First-principles data

According to PBEsol, Mg2CdZn2S5 (space group Imm2) has a static dielectric constant κ of 8.2.
Experiment gives CaF2 (Fm-3m) a band gap of 12.5 eV. According to r²SCAN+rVV10, CaF2 (space group Fm-3m) has a computed Eg of 7.97 eV.
At the SevenNet-0 (machine-learned potential) level, the yttrium lithium titanium oxide YLiTi2O6 (space group #31) shows a mean atomic volume of 11.1 Å3/atom.
At the PBEsol level, MnP-type FeAs (+1.5% biaxial strain in the (100) plane) shows a maximum distance from As to its first-shell neighbors of 2.483 Å and an εzz (z normal to the (100) plane) of -1.151 %.
According to PBE, ordered Ta0.5Nb0.5Co2 (space group #187) (+2.4% biaxial strain in the (0001) plane) has an electronic density of states near the Fermi level (within about 0.4 eV) of 1.426 states/eV per atom, a spin polarization near EF of -9.51 % and a largest on-site spin moment of 0.994 μ_B.
According to PBE+D3(BJ), GaSBr (space group #59) (-2.4% uniaxial strain along [010]) has a wavenumber of the lowest-lying optical phonon at the Brillouin zone centre (negative if imaginary) of 66.74 1/cm, a mean electronic dielectric constant ε∞ of 6.360 and a polarization-averaged long-wavelength refractive index of 2.522.
At the SevenNet-0 (machine-learned potential) level, the barium hafnium titanium oxide Ba3HfTi2O9 (space group #25) shows an E_f of -3.23 eV per atom.
According to PBEsol, the strontium ruthenium niobium oxide Sr2RuNbO6 (space group #123) (at 3 GPa) has a computed Eg of 0.00 eV.
According to PBE, Pt6GeSi2 (space group #189) (-3% uniaxial strain along [11-20]) has an electronic density of states near the Fermi level (within about 0.2 eV) of 0.215 states/eV per atom.
Measurements on AlN (F-43m) find a smallest direct gap of 5.93 eV (film, spectroscopic ellipsometry). According to GW (G0W0@PBE), the aluminum nitride AlN (space group #194) (started as NiAs type) has a computed lowest direct bandgap of 6.768 eV.
According to PET-OMat-S (machine-learned potential), InGa6As3Sb4 (space group #160) has an E_f of -0.17 eV per atom.
At the PET-OMat-S (machine-learned potential) level, antifluorite Ca2Ge (+4.5% biaxial strain in the (001) plane, other dimensions held) shows an energy relative to the unstrained structure of 32.21 meV/atom and a ⟨σ∥⟩ (tension positive) of 3.437 GPa.
At the PBEsol level, the Fe-Ga compound FeGa2 (space group #123) shows an electronic density of states near the Fermi level (within about 0.2 eV) of 0.793 states/eV per atom, an average electron speed at the Fermi level of 2.819 10⁵ m/s, a spin polarization near EF of -43.22 % and a largest on-site spin moment of 1.887 μ_B.
According to optB88-vdW, V5B2Si (space group I4/mcm) (+2.4% uniaxial strain along [100]) has an electronic density of states near the Fermi level (within about 0.4 eV) of 0.516 states/eV per atom.
Experimentally, TaLaN2O (monoclinic perovskite, C2/m) has a band gap of 1.95 eV (powder, UV-vis diffuse reflectance). At the PBE0@PBE level, TaLaN2O (space group #69) shows a computed Eg of 2.47 eV.
According to MACE-MPA-0 (machine-learned potential), ordered In0.5Ga0.5Se (space group #23) (-1% uniaxial strain along [010]) has an energy relative to the unstrained structure of 0.329 meV/atom and a tension-positive uniaxial stress of -0.398 GPa.